α-Fe2O3 (R-3c), (01-12) surface | DFT-r2SCAN | valence band maximum below the vacuum level: 5.74 eV; vs measured: Fe2O3 (hematite (alpha, corundum type), R-3c): ionisation energy = 6.6 eV (film, photoelectron spectroscopy)
MnPt2Se6 (P-31m), (0001) surface | DFT-r2SCAN | valence band maximum below the vacuum level: 5.63 eV